Computed values

When MgZnO2 (alloy, P63mc) is measured, the band gap is 4.5 eV (film). DSH gives MgZnO2 [Cmmm] (pressurized to 3 GPa) (remark: doubtful: the k-points may have missed a band edge, or a crossing of bands) a computed bandgap of 5.35 eV.
HSE06 predicts that Al3N2P [P31m] has a computed bandgap of 2.27 eV.
r²SCAN0 predicts that Ga3NAs2 [I-4m2] (biaxial ε∥ = +1.5%, (001) plane) has a computed bandgap of 1.19 eV.
LDA predicts that Cs2Na2Mg4As3P [I4mm] (pressurized to 8 GPa) has a computed bandgap of 0.89 eV.
As measured, unstrained ZnTe (F-43m) has a band gap of 2.26 eV (298 K). RS-DDH predicts that ZnTe [F-43m] (-2.4% uniaxial strain along [110]) has a computed bandgap of 1.96 eV.
In experiments on NbAs2 (C2/m), the band gap is 0 eV (a metal, no gap). HISS+SOC predicts that NbAs2 [C2/m] (remark: doubtful: so small a gap may close between the k-points) has a computed bandgap of 0.02 eV.
Measurements on unstrained LaPt2Ge2 (P21/c) find a band gap of 0 eV (a metal, no gap). HSE06 gives LaPt2Ge2 [I4/mmm] (using the LaNi2Ge2 cell parameters) a computed bandgap of 0.00 eV.
r²SCAN predicts that B5N4Sb [Imm2] has a computed bandgap of 0.00 eV.
HSE06 gives Mo3Nb [Cmcm] a computed bandgap of 0.00 eV.
r²SCAN gives LaSCl [Pnma] a computed bandgap of 2.19 eV.
revPBE0 gives Al6BAs7 [R3m] a computed bandgap of 1.70 eV.
When unstrained Nb3Ge (A15, Pm-3n) is measured, the band gap is 0 eV (a metal, no gap). HISS+SOC gives A15 Nb3Ge (uniaxial strain ∥ [001]: +3%) a computed bandgap of 0.00 eV.